Simulation summary

According to r2SCAN, VCoIrGa (F-43m, No. 216) has a V/N of 13.0 Å³ per atom.
At the r2SCAN level, Ti<sub>4</sub>Mn<sub>3</sub>Au (P4/mmm, No. 123) shows a V/N of 14.5 Å³ per atom.
According to r2SCAN, K<sub>2</sub>FeC<sub>4</sub>O<sub>4</sub> (Fddd, No. 70) has a V/N of 16.6 Å³ per atom. Experimentally, K2FeC4O4 (Fddd) has a volume of 16.80 Å³/atom (diffraction).
According to r2SCAN, Ca<sub>3</sub>Co<sub>2</sub>Ge<sub>4</sub> (C2/m, No. 12) has a V/N of 19.7 Å³ per atom.
At the r2SCAN level, LaRu<sub>2</sub>Ga<sub>2</sub>B (P4/mmm, No. 123) shows a V/N of 16.5 Å³ per atom.
According to r2SCAN, Hf2NbCu (P4/mmm) has a V/N of 18.3 Å³ per atom.
According to r2SCAN+rVV10, RbBiSnBr<sub>6</sub> (P312, No. 149) has a V/N of 38.9 Å³ per atom.
According to r2SCAN+rVV10, Cs<sub>3</sub>Ba<sub>2</sub>PaS<sub>6</sub> (C2/m, No. 12) has a V/N of 33.8 Å³ per atom.
At the r2SCAN level, La<sub>5</sub>Ge<sub>4</sub> (Pnma, No. 62) shows a V/N of 29.0 Å³ per atom. As measured, La5Ge4 (Pnma) has a volume of 28.46 Å³/atom (diffraction).
At the r2SCAN+U level, Ba<sub>2</sub>CmWO<sub>6</sub> (C2/m, No. 12) shows a V/N of 15.5 Å³ per atom.
According to r2SCAN+rVV10, Tl2TbYS4 (P2/m, No. 10) has a V/N of 25.8 Å³ per atom.
According to r2SCAN, EuZrF7 (P21) has a V/N of 16.1 Å³ per atom.
At the r2SCAN+rVV10 level, Cs2MnZrS4 (Fddd) shows a V/N of 32.8 Å³ per atom.
According to r2SCAN+U, Li<sub>2</sub>Fe<sub>2</sub>NpO<sub>6</sub> (C2/m, No. 12) has a V/N of 11.3 Å³ per atom.
At the r2SCAN+rVV10 level, RbLiTcBr<sub>6</sub> (P-31c, No. 163) shows a V/N of 32.9 Å³ per atom.
According to r2SCAN, La<sub>3</sub>Ga<sub>3</sub>Al (C2/m, No. 12) has a V/N of 26.1 Å³ per atom.